Relaxed structures from a DFT study of interstitial Ar in BaTiO3 (P4mm)

They can include metastable forms and reference structures, such as a clean host or a free molecule. Learned potentials proposed many of the starting structures, and made any amorphous part.

A periodic cell (12 Ba, 36 O and 12 Ti atoms), relaxed in HSE06 with forces of up to 0.17 eV/Å left:
60
Lattice="-3.972 -7.944 -4.1134 3.972 -7.944 4.1134 -7.944 3.972 4.1134" pbc="T T T"
Ti -6.006 -5.916 -2.156
O -1.955 -11.889 -1.981
O -3.919 -9.93 -1.988
O -5.933 -7.975 -1.984
O -1.959 -7.915 -1.983
O -7.914 -5.98 -1.986
O -3.932 -5.963 -1.988
O -1.969 -3.94 -1.982
Ba -3.982 -7.931 -0.026
Ba -7.962 -3.962 -0.031
Ba -3.989 -3.957 -0.029
O -5.943 -9.937 0.148
O -1.975 -5.954 0.147
O -1.972 -13.905 0.156
O -1.974 -9.93 0.15
O -9.92 -5.96 0.152
O -5.947 -5.961 0.151
O -5.95 -1.994 0.153
O -1.976 -1.98 0.153
Ti -5.986 -9.871 1.951
Ti -2.01 -9.884 1.954
Ti -9.991 -6.009 1.956
Ti -6.019 -5.9 1.956
Ti -2.042 -5.908 1.953
Ti -9.985 -2.042 1.957
Ti -6.017 -1.935 1.957
Ti -2.047 -1.939 1.959
O -5.94 -11.967 2.127
O -1.971 -11.955 2.132
O -3.943 -9.953 2.124
O -7.898 -9.935 2.127
O 0.016 -9.934 2.123
O -5.93 -7.981 2.126
O -1.964 -7.976 2.126
O 2.01 -7.923 2.127
O -7.888 -5.961 2.127
O -3.918 -5.971 2.125
O 0.055 -5.958 2.127
O -5.928 -4.005 2.132
O -1.957 -4.001 2.132
O -7.9 -1.988 2.126
O -3.923 -2 2.129
O -5.936 -0.039 2.133
Ba -7.955 -7.949 4.088
Ba -3.981 -7.943 4.081
Ba -0.013 -7.933 4.08
Ba -7.957 -3.973 4.09
Ba -3.98 -3.964 4.091
Ba -0.009 -3.961 4.091
Ba -7.962 -0.001 4.089
Ba -3.986 0.008 4.092
O -5.946 -9.934 4.269
O -5.947 -5.965 4.264
O -1.975 -5.966 4.264
O -5.942 -1.991 4.262
Ti -5.983 -6.01 6.065
Ti -2.023 -5.908 6.066
Ti -6 -2.036 6.067
O -3.949 -5.964 6.237
Ba -3.985 -3.972 8.194

A periodic cell (1 Ar, 12 Ba, 36 O and 12 Ti atoms, charge +3, atomic moments summing to 0.9 μB), relaxed in r2SCAN with forces of up to 0.23 eV/Å left:
61
Lattice="-3.972 -7.944 -4.1134 3.972 -7.944 4.1134 -7.944 3.972 4.1134" pbc="T T T"
Ti -6.063 -5.886 -2.162
O -3.871 -9.846 -1.994
O -5.923 -7.884 -2.02
O -1.967 -7.848 -1.996
O -3.941 -5.885 -2.028
Ti -2.025 -9.632 -1.649
O -1.997 -12.189 -1.493
Ar -9.916 -5.739 -0.067
Ba -0.147 -15.699 -0.013
Ba -4.056 -11.828 0.042
Ba -4.07 -7.823 0.03
O -1.975 -5.905 0.024
Ba -3.992 -3.922 -0.037
Ba -7.833 -3.786 -0.03
O -2.013 -13.893 0.141
Ba 0.059 -11.865 0.063
O -5.946 -9.871 0.106
O -1.977 -9.812 0.126
O -6.02 -5.882 0.1
O -1.915 -1.931 0.054
O -9.877 -7.471 1.515
Ti -6.053 -5.947 1.947
Ti -2.056 -5.915 1.889
Ti -2.001 -1.957 1.895
O -4 -13.823 2.043
O -5.964 -11.854 2.021
Ti -6.036 -9.948 1.953
O -3.954 -5.887 2.027
O 0.081 -5.916 1.996
O -1.928 -3.906 2.039
Ti -5.996 -1.956 1.986
Ti -10.018 -1.897 1.951
O -7.88 -1.91 2.043
O -3.91 -1.93 2.026
O -5.926 0.109 2.027
O -1.969 -11.824 2.081
O -7.951 -9.867 2.053
O 0.064 -9.87 2.072
O -3.928 -9.849 2.09
Ti -2.03 -9.845 2.139
O -1.948 -7.874 2.059
O -5.99 -7.843 2.078
O -7.998 -5.862 2.123
O -5.952 -3.862 2.051
Ba -4.035 -7.901 4.021
O -1.969 -5.914 3.985
Ba -3.973 -3.929 3.977
Ba -8.055 -0.027 3.996
Ba -3.852 -0.045 3.968
O -1.959 -9.839 4.127
Ba 0.024 -7.92 4.055
Ba -7.915 -3.887 4.1
O -5.922 -1.946 4.125
O -5.97 -9.9 4.198
O -5.96 -5.889 4.179
Ti -2.051 -5.972 5.755
Ti -5.987 -5.944 6.029
Ti -5.989 -2.139 5.978
O -3.911 -5.903 6.105
O -5.934 -7.889 6.169
O -5.918 -3.955 6.172

A periodic cell (1 Ar, 12 Ba, 36 O and 12 Ti atoms, charge +3, atomic moments summing to 0.9 μB), relaxed in HSE06 with forces of up to 0.18 eV/Å left:
61
Lattice="-3.972 -7.944 -4.1134 3.972 -7.944 4.1134 -7.944 3.972 4.1134" pbc="T T T"
Ti -6.083 -5.893 -2.175
O -3.855 -9.833 -1.98
O -5.924 -7.874 -2.019
O -1.956 -7.83 -1.98
O -3.922 -5.882 -2.023
Ti -2.028 -9.6 -1.651
O -1.956 -12.191 -1.529
Ar -9.917 -5.727 -0.069
Ba -0.15 -15.708 -0.005
Ba -4.057 -11.835 0.03
Ba -4.089 -7.825 0.029
Ba -3.999 -3.922 -0.04
Ba -7.838 -3.782 -0.036
Ba 0.051 -11.86 0.078
O -5.951 -9.874 0.125
O -1.972 -9.811 0.118
O -6.032 -5.878 0.114
O -1.974 -5.902 0.051
O -1.906 -1.932 0.077
O -2.01 -13.892 0.154
Ti -6.071 -9.974 1.939
Ti -6.079 -5.962 1.932
Ti -2.068 -5.918 1.886
Ti -2.009 -1.963 1.887
Ti -10.033 -1.887 1.942
O -3.989 -13.818 2.049
O -5.953 -11.842 2.02
O -3.941 -5.889 2.027
O 0.103 -5.922 2
O -1.92 -3.907 2.044
O -5.95 -3.844 2.046
Ti -6.01 -1.971 1.953
O -7.856 -1.901 2.043
O -3.887 -1.93 2.028
O -5.911 0.121 2.023
O -1.971 -11.817 2.085
O -7.941 -9.874 2.062
O 0.086 -9.876 2.078
O -3.909 -9.846 2.096
Ti -2.056 -9.84 2.126
O -1.951 -7.883 2.062
O -5.996 -7.822 2.084
O -7.997 -5.858 2.124
Ba -4.043 -7.9 4.013
Ba 0.016 -7.924 4.044
O -1.965 -5.917 3.998
Ba -3.981 -3.938 3.964
Ba -3.854 -0.055 3.958
Ba -8.062 -0.029 3.99
O -1.96 -9.84 4.128
Ba -7.921 -3.882 4.105
O -5.914 -1.947 4.138
O -5.969 -9.898 4.218
O -5.962 -5.894 4.19
O -5.936 0.48 5.64
Ti -2.057 -5.984 5.751
Ti -5.997 -5.949 6.01
Ti -6.006 -2.167 5.958
O -3.894 -5.909 6.096
O -5.926 -7.892 6.172
O -5.906 -3.965 6.175

A periodic cell (1 Ar, 12 Ba, 36 O and 12 Ti atoms, charge +2), relaxed in HSE06 with forces of up to 0.15 eV/Å left:
61
Lattice="-3.972 -7.944 -4.1134 3.972 -7.944 4.1134 -7.944 3.972 4.1134" pbc="T T T"
Ti -6.082 -5.912 -2.161
O -5.932 -7.857 -2.022
O -1.962 -7.906 -1.99
O -3.913 -5.897 -2.026
O -3.907 -9.825 -1.944
Ti -2.047 -9.734 -1.668
O -1.965 -12.134 -1.479
Ar -9.926 -5.689 -0.078
Ba -0.105 -3.995 -0.105
Ba -0.164 -15.699 -0.02
Ba -4.068 -7.841 0.013
O -1.981 -5.914 0.037
Ba -3.982 -3.924 -0.046
Ba -7.825 -3.788 -0.02
O -5.948 -9.872 0.11
O -1.969 -9.812 0.123
O -6.014 -5.879 0.11
O -1.912 -1.921 0.084
O -2.017 -13.884 0.166
Ti -6.066 -9.973 1.927
Ti -6.072 -5.967 1.937
Ti -2.067 -5.946 1.881
Ti -1.998 -1.973 1.902
Ti -10.015 -1.928 1.944
O -5.948 -11.847 2.01
O -7.909 -9.883 2.049
O -3.939 -5.887 2.032
O 0.054 -5.923 1.991
O -1.944 -3.891 2.039
O -5.929 -3.835 2.041
Ti -5.991 -1.97 1.965
O -7.866 -1.913 2.045
O -3.91 -1.913 2.034
O -5.926 0.134 2.015
O -3.992 -13.817 2.051
O -1.959 -11.811 2.1
O -3.898 -9.857 2.096
Ti -2.051 -9.871 2.107
O 0.084 -9.863 2.079
O -1.96 -7.874 2.062
O -5.969 -7.834 2.085
O -7.94 -5.844 2.148
Ba -4.041 -7.91 4.023
Ba 0.018 -7.927 4.039
O -1.976 -5.915 3.995
Ba -3.998 -3.919 3.984
Ba -3.87 -0.044 3.99
O -1.959 -9.838 4.135
Ba -7.922 -3.892 4.093
Ba -0.081 -3.917 4.119
O -5.931 -1.946 4.14
O -5.956 -9.918 4.222
Ba -7.883 -7.91 4.167
O -5.948 -5.884 4.2
O -5.923 0.491 5.527
Ti -2.06 -5.975 5.753
Ti -5.995 -5.936 6.017
Ti -6.037 -2.054 5.985
O -3.904 -5.89 6.1
O -5.924 -7.888 6.167
O -5.924 -3.903 6.184

A periodic cell (1 Ar, 12 Ba, 36 O and 12 Ti atoms, charge +1, atomic moments summing to 0.9 μB), relaxed in HSE06 with forces of up to 0.15 eV/Å left:
61
Lattice="-3.972 -7.944 -4.1134 3.972 -7.944 4.1134 -7.944 3.972 4.1134" pbc="T T T"
Ti -6.034 -6.009 -2.22
O -3.876 -6.088 -2.081
O -3.813 -9.923 -1.976
Ti -1.997 -9.696 -1.665
O -1.983 -7.875 -1.071
Ba -3.978 -4.057 -0.084
Ba -0.136 -4.15 -0.116
Ba -7.769 -3.984 -0.128
O -5.902 -2.03 0.03
O -1.975 -13.972 0.074
O -1.947 -10.066 0.139
Ba -4.166 -7.963 0.101
O -5.994 -5.997 0.127
O -1.92 -2.09 0.09
O -5.913 -10.027 0.17
O -2.005 -5.863 0.169
O -9.9 -4.097 1.185
Ti -2.065 -5.98 1.929
Ti -9.999 -2.189 1.862
Ti -5.998 -2.064 1.921
Ti -2.01 -2.075 1.905
Ti -6.021 -10.134 2.029
Ti -6.06 -6.044 1.969
O -7.871 -2.068 2.031
O -9.896 -0.073 2.033
O -5.897 -0.035 1.966
O -3.948 1.91 2.021
O -1.912 -12.047 2.067
O -3.87 -9.988 2.093
O 0.051 -10.008 2.085
Ti -1.997 -9.906 2.059
O -9.863 -8.036 2.114
O -1.945 -8.024 2.054
O -5.997 -7.909 2.097
O -3.943 -5.987 2.096
O 0.078 -6.003 2.061
O -7.972 -5.909 2.134
O -5.9 -3.951 2.071
O -1.91 -3.987 2.121
O -3.874 -2.044 2.052
O -1.945 -0.067 2.074
Ba -4.042 -8.028 4.046
Ba 0.06 -8.03 4.018
Ba 3.806 -7.98 3.991
O -1.946 -6.011 4.029
Ba -4.005 -4.009 4.04
O -5.94 -9.902 4.093
Ba -7.931 -8.022 4.099
Ba 0.026 -3.995 4.054
Ba -3.804 -0.224 4.05
Ar -5.897 1.687 4.119
O -5.948 -6.013 4.172
Ba -7.744 -3.959 4.206
O -5.908 -1.968 4.173
Ti -2.018 -6.084 5.771
Ti -5.989 -6.052 6.007
Ti -5.995 -1.895 6.046
O -3.861 -6.051 6.116
O -5.91 -4.118 6.17
O -1.939 -4.082 6.196
O -3.908 -2.077 6.184

A periodic cell (1 Ar, 12 Ba, 36 O and 12 Ti atoms), relaxed in HSE06 with forces of up to 0.13 eV/Å left:
61
Lattice="-3.972 -7.944 -4.1134 3.972 -7.944 4.1134 -7.944 3.972 4.1134" pbc="T T T"
Ti -6.018 -6.021 -2.222
O -3.864 -6.129 -2.082
O -3.802 -9.866 -1.976
Ti -1.987 -9.479 -1.713
O -1.992 -7.852 -0.889
Ba -7.756 -3.983 -0.154
Ba -0.147 -4.155 -0.125
Ba -3.973 -4.046 -0.093
O -1.972 -13.978 0.081
O -1.921 -10.074 0.145
O -5.914 -10.023 0.122
Ba -4.204 -7.973 0.129
O -5.996 -5.992 0.134
O -1.92 -2.083 0.118
O -5.919 -2.035 0.067
O -2.027 -5.802 0.16
O -9.901 -4.101 1.059
Ti -2.05 -5.989 1.923
Ti -9.971 -2.409 1.948
Ti -2.001 -2.074 1.949
Ti -5.98 -2.05 1.917
Ti -1.976 -9.903 1.975
Ti -6.056 -6.01 1.978
O -7.938 -2.107 2.038
O -5.923 -0.055 1.975
O -3.955 1.9 2.022
O -1.9 -12.059 2.061
Ti -6.009 -10.127 2.084
O -3.877 -9.995 2.073
O 0.034 -9.988 2.097
O -1.96 -8.008 2.056
O -6.015 -7.896 2.096
O -3.95 -5.981 2.101
O 0.046 -6.007 2.053
O -7.983 -5.861 2.135
O -5.9 -3.966 2.073
O -1.908 -3.973 2.132
O -3.902 -2.044 2.052
O -1.969 -0.06 2.083
O -5.933 -9.923 3.987
Ba 0.054 -8.033 4.023
Ba 3.801 -7.997 3.988
O -1.947 -6.011 4.033
Ba -3.987 -4 4.042
Ba 0.047 -3.966 4.02
Ba -7.918 -8.036 4.092
Ba -4.045 -8.048 4.055
O -5.916 -1.977 4.149
Ba -3.783 -0.254 4.073
Ar -5.893 1.623 4.135
O -5.949 -6.008 4.172
Ba -7.704 -3.966 4.228
Ti -2 -6.056 5.778
Ti -5.973 -6.076 6.014
Ti -5.985 -1.925 6.031
O -5.929 -7.939 6.143
O -3.86 -6.04 6.119
O -5.916 -4.084 6.181
O -1.933 -4.102 6.168
O -3.913 -2.096 6.163
O -5.88 -0.158 6.222

A periodic cell (1 Ar, 12 Ba, 36 O and 12 Ti atoms, charge +4), relaxed in HSE06 with forces of up to 0.24 eV/Å left:
61
Lattice="-3.972 -7.944 -4.1134 3.972 -7.944 4.1134 -7.944 3.972 4.1134" pbc="T T T"
Ti -6.036 -5.976 -2.193
O -3.9 -9.893 -1.988
O -5.987 -7.918 -2.009
O -3.885 -5.982 -2.017
O -7.891 -5.906 -2.023
O -1.971 -3.975 -2.04
Ti -2.06 -9.978 -1.942
Ti -2.008 -5.991 -1.77
O -1.953 -7.874 -1.666
O -1.933 -9.983 0.029
O -5.97 -9.872 0.041
Ba -4.039 -7.943 0.022
Ba -7.989 -7.848 -0.019
Ba -7.348 -3.966 -0.007
Ba -3.952 -3.945 0.033
Ba -0.007 -3.88 0.013
O -2.023 -13.87 0.105
O -1.972 -5.855 0.088
O -9.929 -5.766 0.103
Ar -9.932 -3.855 0.056
O -5.881 -6.022 0.175
O -2.069 -2.071 0.215
O -5.881 -1.907 0.201
Ti -6.084 -9.92 1.84
Ti -1.997 -9.909 1.863
O -3.835 -9.981 2.047
O -1.928 -7.973 2.03
O 1.913 -7.915 2.01
Ti -6.016 -6.002 2.01
Ti -6 -1.875 2.031
O -1.846 -11.914 2.06
O 0.052 -9.951 2.06
O -5.928 -8.016 2.129
O -9.919 -7.865 2.057
O -7.877 -5.959 2.101
O -3.884 -6.004 2.112
Ti -2.057 -5.934 2.056
O 0.027 -5.924 2.077
O -5.901 -4.004 2.134
O -7.915 -1.969 2.126
Ti -2.127 -2.008 2.05
O -5.945 0.041 2.143
O -1.991 -3.994 2.17
O -3.963 -1.967 2.181
Ba 3.388 -8.027 4.047
O -5.913 -10.018 4.121
Ba -7.943 -8.051 4.08
Ba -3.986 -8.031 4.076
Ba -0.07 -7.962 4.071
O -1.986 -6.052 4.131
Ba -7.895 -3.984 4.106
Ba -4.048 -3.979 4.08
Ba -0.013 -3.985 4.089
O -5.947 -6.031 4.176
O -5.977 -1.929 4.209
O -1.995 -4.008 5.874
Ti -6.023 -6.068 5.964
Ti -2.079 -5.903 5.959
Ti -6.06 -2.006 6.002
O -3.964 -5.951 6.169
O -3.95 -2.01 6.164

A periodic cell (1 Ar, 12 Ba, 36 O and 12 Ti atoms, charge +3, atomic moments summing to 0.9 μB), relaxed in DD-RSH-CAM with forces of up to 0.12 eV/Å left:
61
Lattice="-3.972 -7.944 -4.1134 3.972 -7.944 4.1134 -7.944 3.972 4.1134" pbc="T T T"
Ti -6.08 -5.892 -2.188
O -3.846 -9.821 -1.982
O -5.938 -7.877 -2.033
O -1.962 -7.826 -1.985
O -3.92 -5.88 -2.032
Ti -2.022 -9.584 -1.642
O -1.941 -12.195 -1.533
Ar -9.915 -5.735 -0.067
Ba -0.147 -15.706 -0.006
Ba -4.061 -11.835 0.021
Ba -4.097 -7.82 0.029
Ba -3.998 -3.926 -0.043
Ba -7.837 -3.782 -0.041
Ba 0.059 -11.856 0.079
O -5.942 -9.857 0.14
O -1.992 -9.821 0.113
O -6.04 -5.882 0.129
O -1.981 -5.906 0.062
O -1.908 -1.94 0.074
O -2.007 -13.889 0.152
O -9.909 -7.456 1.549
Ti -6.066 -9.969 1.94
Ti -6.069 -5.95 1.936
Ti -2.066 -5.925 1.893
Ti -6.001 -1.96 1.929
Ti -2.002 -1.959 1.876
Ti -10.027 -1.886 1.937
O -3.991 -13.826 2.029
O -5.953 -11.848 2
O -1.968 -7.89 2.047
O -3.949 -5.895 2.027
O 0.102 -5.924 2.02
O -1.917 -3.9 2.048
O -5.947 -3.841 2.035
O -7.848 -1.9 2.035
O -3.884 -1.925 2.03
O -5.908 0.118 2.024
O -1.979 -11.823 2.091
O -7.944 -9.89 2.057
O -3.914 -9.856 2.099
O 0.076 -9.88 2.07
Ti -2.053 -9.844 2.109
O -6.005 -7.817 2.1
O -7.999 -5.843 2.144
Ba -4.044 -7.902 4.007
Ba 0.014 -7.925 4.04
O -1.984 -5.932 3.993
Ba -3.979 -3.932 3.958
Ba -3.853 -0.056 3.957
Ba -8.059 -0.039 3.991
O -1.961 -9.844 4.124
Ba -7.915 -3.874 4.104
O -5.966 -9.895 4.222
O -5.954 -5.888 4.209
O -5.918 -1.945 4.162
Ti -2.052 -5.98 5.746
Ti -5.989 -5.949 6.017
Ti -5.999 -2.176 5.969
O -3.888 -5.911 6.102
O -5.933 -7.896 6.171
O -5.909 -3.97 6.194

A periodic cell (1 Ar, 12 Ba, 36 O and 12 Ti atoms, charge +2), relaxed in DD-RSH-CAM:
61
Lattice="-3.972 -7.944 -4.1134 3.972 -7.944 4.1134 -7.944 3.972 4.1134" pbc="T T T"
Ti -6.087 -5.909 -2.173
O -1.953 -7.891 -1.984
O -5.947 -7.85 -2.033
O -3.91 -5.895 -2.032
O -3.908 -9.805 -1.944
Ti -2.046 -9.708 -1.673
O -1.961 -12.156 -1.517
Ar -9.92 -5.674 -0.088
Ba -0.102 -3.995 -0.095
Ba -0.164 -15.701 -0.015
Ba -4.076 -7.835 0.011
O -1.988 -5.915 0.05
Ba -3.982 -3.929 -0.043
Ba -7.818 -3.779 -0.018
O -5.938 -9.86 0.115
O -1.984 -9.836 0.118
O -6.025 -5.878 0.122
O -1.917 -1.93 0.089
O -2.014 -13.879 0.159
Ti -6.06 -9.982 1.922
Ti -6.067 -5.961 1.942
Ti -2.066 -5.955 1.889
Ti -5.984 -1.959 1.946
Ti -1.998 -1.969 1.903
Ti -10.014 -1.918 1.948
O -3.993 -13.82 2.032
O -5.945 -11.852 1.987
O -7.905 -9.907 2.038
O -1.979 -7.889 2.047
O -3.942 -5.896 2.032
O 0.045 -5.947 2.006
O -1.938 -3.884 2.047
O -5.925 -3.823 2.045
O -7.852 -1.905 2.044
O -3.905 -1.907 2.046
O -5.919 0.135 2.021
O -1.969 -11.819 2.107
O -3.902 -9.867 2.101
Ti -2.055 -9.874 2.094
O 0.083 -9.873 2.075
O -5.977 -7.829 2.094
O -7.933 -5.833 2.156
Ba -4.046 -7.915 4.018
Ba 0.014 -7.932 4.039
O -1.989 -5.933 3.99
Ba -3.995 -3.919 3.98
Ba -3.87 -0.04 3.995
O -1.953 -9.838 4.136
Ba -7.922 -3.891 4.096
Ba -0.075 -3.92 4.1
O -5.955 -9.918 4.23
Ba -7.898 -7.909 4.154
O -5.937 -5.881 4.217
O -5.936 -1.933 4.169
O -5.914 0.536 5.536
Ti -2.054 -5.976 5.743
Ti -5.993 -5.938 6.024
Ti -6.037 -2.074 5.991
O -3.89 -5.893 6.105
O -5.93 -7.894 6.17
O -5.92 -3.922 6.201

A periodic cell (1 Ar, 12 Ba, 36 O and 12 Ti atoms, charge +1, atomic moments summing to 0.9 μB), relaxed in DD-RSH-CAM with forces of up to 0.11 eV/Å left:
61
Lattice="-3.972 -7.944 -4.1134 3.972 -7.944 4.1134 -7.944 3.972 4.1134" pbc="T T T"
Ti -6.029 -6.015 -2.239
O -3.887 -6.097 -2.105
O -3.793 -9.903 -1.959
Ti -1.988 -9.646 -1.65
O -1.982 -7.846 -1.073
Ba -0.142 -4.161 -0.117
Ba -3.977 -4.065 -0.093
Ba -7.765 -3.995 -0.139
O -5.904 -2.049 0.021
O -1.94 -10.037 0.149
Ba -4.168 -7.949 0.1
O -5.996 -5.992 0.144
O -1.904 -2.09 0.112
O -5.919 -10.024 0.17
O -1.998 -5.854 0.199
O -9.889 -4.092 1.183
Ti -10.005 -2.159 1.829
Ti -2.064 -5.97 1.949
Ti -6.002 -2.071 1.907
Ti -2.013 -2.074 1.917
O -1.923 -12.067 2.039
Ti -6.02 -10.139 2.019
Ti -6.058 -6.04 1.976
O -7.865 -2.065 2.018
O -9.899 -0.103 2.036
O -5.908 -0.041 1.952
O -3.95 1.908 2.019
O -3.87 -9.981 2.102
O 0.058 -10.021 2.081
Ti -1.998 -9.894 2.051
O -9.861 -8.049 2.119
O -1.941 -8.026 2.073
O -6.004 -7.9 2.093
O -3.948 -5.988 2.093
O 0.088 -6.003 2.072
O -7.975 -5.896 2.146
O -5.904 -3.952 2.066
O -1.912 -3.983 2.137
O -3.873 -2.044 2.058
O -1.952 -0.072 2.082
Ba -4.039 -8.025 4.04
Ba 0.06 -8.041 4.02
Ba 3.812 -7.995 3.993
O -1.953 -6.021 4.033
Ba -4.009 -4.012 4.039
Ba 0.031 -3.989 4.046
Ba -3.801 -0.231 4.047
O -5.94 -9.893 4.086
Ba -7.941 -8.014 4.087
Ar -5.904 1.678 4.129
O -5.957 -6.023 4.178
O 1.998 -6.045 4.175
Ba -7.745 -3.945 4.213
O -5.908 -1.969 4.181
Ti -2.012 -6.095 5.773
Ti -5.992 -6.05 6.003
O -3.861 -6.066 6.105
Ti -5.991 -1.888 6.051
O -5.92 -4.149 6.168
O -1.933 -4.076 6.187
O -3.904 -2.087 6.187

A periodic cell (1 Ar, 12 Ba, 36 O and 12 Ti atoms), relaxed in DD-RSH-CAM with forces of up to 0.13 eV/Å left:
61
Lattice="-3.972 -7.944 -4.1134 3.972 -7.944 4.1134 -7.944 3.972 4.1134" pbc="T T T"
Ti -6.017 -6.027 -2.234
O -3.859 -6.143 -2.102
O -3.795 -9.867 -1.97
Ti -1.984 -9.47 -1.712
O -2.003 -7.838 -0.915
Ba -7.745 -3.997 -0.166
Ba -0.169 -4.163 -0.141
Ba -3.964 -4.055 -0.104
O -5.908 -10.026 0.124
Ba -4.196 -7.961 0.136
O -1.922 -2.078 0.147
O -5.907 -2.046 0.06
O -1.913 -10.051 0.153
O -5.987 -5.98 0.15
O -2.024 -5.804 0.201
O -9.901 -4.114 1.04
Ti -2.052 -5.977 1.944
Ti -9.971 -2.433 1.89
Ti -5.974 -2.056 1.905
O -1.898 -12.079 2.038
Ti -1.974 -9.885 1.977
Ti -6.05 -6.005 1.989
O -7.94 -2.113 2.024
Ti -2.007 -2.071 1.962
O -5.939 -0.052 1.959
O -3.956 1.899 2.019
Ti -6.005 -10.15 2.072
O -3.864 -9.987 2.087
O 0.036 -9.985 2.092
O -1.957 -8.007 2.075
O -6.016 -7.876 2.11
O -3.948 -5.978 2.109
O 0.052 -6.001 2.06
O -7.979 -5.851 2.141
O -5.901 -3.953 2.075
O -1.916 -3.968 2.149
O -3.904 -2.034 2.072
O -1.969 -0.062 2.101
O -5.934 -9.935 3.99
Ba 0.058 -8.038 4.028
Ba 3.791 -8.012 3.974
O -1.95 -6.017 4.037
Ba -3.991 -4 4.04
Ba 0.064 -3.962 4.015
Ba -4.056 -8.051 4.057
Ba -7.924 -8.04 4.089
Ba -3.78 -0.245 4.088
Ar -5.909 1.614 4.138
O 1.995 -6.056 4.192
O -5.956 -5.995 4.168
Ba -7.73 -3.951 4.223
O -5.918 -1.966 4.16
Ti -2 -6.066 5.771
Ti -5.985 -6.066 5.995
Ti -5.992 -1.928 6.034
O -5.937 -7.916 6.142
O -3.855 -6.035 6.109
O -5.924 -4.092 6.175
O -1.923 -4.1 6.164
O -3.896 -2.104 6.161
O -5.867 -0.171 6.238
